Calculated properties

formula  space group  system  functional  remark  result  lab value
cubic K₂YO₆Br  Fm3̄m, No. 225  -  r2SCAN  -  mean electron effective mass 0.57 electron masses  -
orthorhombic Ta₂Nb₂CN₃  Amm2, No. 38  -  r2SCAN  -  volume 11 Å³ per atom  -
AlGaTe3  Cc  +2% biaxial strain in the (100) plane, other dimensions held  HSE12s  -  calculated band gap 1.2 eV  -
Heusler TiFe₂Ga  -  -  r2SCAN  doubtful; without LO-TO splitting  highest zone-center phonon frequency 279 cm⁻¹  -
tetragonal Zn₄Si  I4̄2m, No. 121  at the lattice parameters of Au₄Si  r2SCAN  -  mean distance to the nearest neighbour 2.535 Å; mean distance from the Zn site to its 2 nearest neighbours 2.539 Å  -
orthorhombic ScTlTe₃  Cmc2₁, No. 36  at the lattice parameters of ScInTe₃  r2SCAN+D3(BJ)  -  mean distance to the nearest neighbour 2.860 Å; mean distance from the Tl site to its 4 nearest neighbours 2.866 Å  -
tetragonal HgZn₄Te₅  I4̄, No. 82  -  r2SCAN  -  hole mass (harmonic mean over directions) 0.194 m_e; shear modulus (Hill average) 22.50 GPa; Young's modulus (Hill average) 58.33 GPa; elastic constant C11 72.41 GPa; elastic constant C12 32.26 GPa; elastic constant C13 38.15 GPa  -
trigonal HfV₂S₃Se₃  P3m1, No. 156  at the lattice parameters of HfSn₂S₃Se₃  PBEsol+DMFT  -  calculated band gap 0.0 eV  -
trigonal B₅Al₃P₅As₃  P3m1, No. 156  -  PET-OMAD-S (machine-learned potential)  -  bulk modulus 109 GPa  -
tetragonal TaWV₂Ge₂  P4mm, No. 99  -  PBEsol  -  lowest optical phonon at the zone centre (negative if imaginary) 71.60 cm⁻¹  -
cubic Rb₂AgAlI₆  Fm3̄m, No. 225  -  HISS  -  calculated smallest direct gap 1.188 eV  -
monoclinic W₃RuCN  C2, No. 5  -  r2SCAN  -  density of states within about 0.4 eV of the Fermi level 0.474 states/eV per atom; highest zone-centre vibration of the computed cell 766.9 cm⁻¹  -
HfZrPtS6  P3m1  -  BEEF-vdW  -  formation energy -1.2 eV per atom  -
Mg2CdHg4S7  R3m  +1.5% biaxial strain in the (0001) plane, other dimensions held  PBEsol  doubtful: the gap is so narrow that the bands may be crossed or inverted  calculated band gap 0.1 eV  -
cubic RuCo₂Ga  Fm3̄m, No. 225  at the lattice parameters of FeCo₂Ga  HISS  -  net magnetic moment 1.4 μB per atom  -
orthorhombic TaMoAs₂  Imm2, No. 44  (100) in-plane biaxial strain of +1%  LDA  -  volume 16 Å³ per atom  -
alpha-NaFeO2-type SrHfN₂  R3̄m, No. 166  (0001) in-plane biaxial strain of +1%  r2SCAN  -  lattice constant a 3.369 Å; lattice constant c 17.64 Å; density 8.450 g/cm³; mean distance to the nearest neighbour 2.357 Å; shortest distance from Sr to its first shell of neighbours 2.639 Å; longest distance from Sr to its first shell of neighbours 2.639 Å  unstrained SrHfN2 (R-3m): a = 3.345, c = 17.678 Å (powder X-ray diffraction)
monoclinic SnWMoSe₆  Cm, No. 8  at the lattice parameters of SnWMoS₆  r2SCAN  -  density of states within about 0.2 eV of the Fermi level 0.201 states/eV per atom  -
tetragonal NbAs  I4₁md, No. 109  sheared by +1.8% between the [100] and [001] axes  LDA  -  lowest optical phonon at the zone centre (negative if imaginary) 151.9 cm⁻¹  -
tetragonal Ti₂InAl  P4/mmm, No. 123  -  PET-OMat-S (machine-learned potential)  -  elastic constant C44 82.17 GPa; Poisson's ratio (Hill average) 0.261; longitudinal speed of sound in a polycrystal 5.636 km/s; transverse speed of sound in a polycrystal 3.205 km/s; elastic Debye temperature 406.7 K  -
cubic diamond (C)  -  (110) in-plane biaxial strain of +2.4%  MS0  -  volume 6 Å³ per atom  unstrained C (Fd-3m): volume 5.67 Å³/atom (293 K, diffraction)
rhombohedral V₂Se₃  R3̄c, No. 167  -  HSE06  not the ground state; doubtful  volume 18 Å³ per atom  -
orthorhombic GaTaO₄  Cmmm, No. 65  -  PBEsol  -  calculated smallest direct gap 1.952 eV  -
hexagonal LaHBrI  P6₃mc, No. 186  -  HSE06+D3  -  density 5.096 g/cm³; mean distance to the nearest neighbour 2.772 Å; lattice constant a 4.155 Å; lattice constant c 15.11 Å; mean distance from the La site to its 3 nearest neighbours 2.399 Å  -